At the LDA (VWN) level, CuSb2 (Pnnm, orthorhombic) shows a DOS within ~0.2 eV of E_F of 0.477 states/eV per atom. According to DFT-PBEsol, Hf3WN4 (Cmmm) has a DOS within ~0.2 eV of E_F of 0.308 states/eV per atom, a shear modulus (VRH average) of 167.7 GPa, a polycrystalline Young's modulus (Hill) of 425.5 GPa, a Poisson's ratio (Hill) of 0.268, a polycrystalline longitudinal sound velocity of 6.019 km/s and a polycrystalline transverse sound velocity of 3.386 km/s. According to DFT-HSE06, In4P3Sb (Pmm2) (remark: without LO-TO splitting) has a maximum zone-center phonon frequency (no LO-TO splitting) of 327 1/cm. According to DFT-PBEsol, Ag2TeO4 (Fddd) (remark: without LO-TO splitting) has a maximum zone-center phonon frequency (no LO-TO splitting) of 722 1/cm. At the DFT-PBEsol level, AuAlS2 (P3m1) shows a directional harmonic mean hole mass ⟨1/m_h*⟩⁻¹ of 0.510 m0. At the DD-RSH-CAM level, Cs3NaMoWO8 (P3m1, trigonal) shows a calculated energy gap of 8.94 eV. According to DFT-HSE06, GaAlNSb (Pmc2_1, orthorhombic) has a heat of formation of -0.26 eV atom⁻¹. At the DFT-HSE06 level, Al4NPAs2 (P-42m, tetragonal) shows a frequency of the lowest Γ-point optical mode (negative values denote imaginary frequencies) of 116.1 1/cm. At the DFT-HSE06 level, BaPbWO6 (P312) shows an electron effective mass of 0.50 m0. At the DFT-HSE06 level, RuB2-type osmium diboride (+2% biaxial strain in the (001) plane) shows a V/N of 9.3 Å³ per atom. Measurements on unstrained OsB2 (Pmmn) find a volume of 9.14 Å³/atom (diffraction). According to DFT-r2SCAN, Cs5AgI4 (I4/mmm, tetragonal) has a V/N of 58.5 Å³ per atom. At the r2SCAN+D3(BJ)-ATM level, Cd3BeS2Se2 (R3m, rhombohedral) shows a heat of formation of -0.79 eV atom⁻¹. At the PET-OMat-S (machine-learned potential) level, Cd4BeS4Se (R3m, rhombohedral) shows a V/N of 24.5 Å³ per atom. According to DFT-r2SCAN, BaCuSn3 (I4mm) (+1% biaxial strain in the (100) plane, other dimensions held) (remark: without LO-TO splitting) has a maximum zone-center phonon frequency (no LO-TO splitting) of 157 1/cm. At the PET-OMat-S (machine-learned potential) level, EuInAlGe2 (P3m1, trigonal) shows a frequency of the lowest Γ-point optical mode (negative values denote imaginary frequencies) of 65.62 1/cm. According to DFT-PBEsol, TiRuTe (F-43m, cubic) has a heat of formation of -0.56 eV atom⁻¹.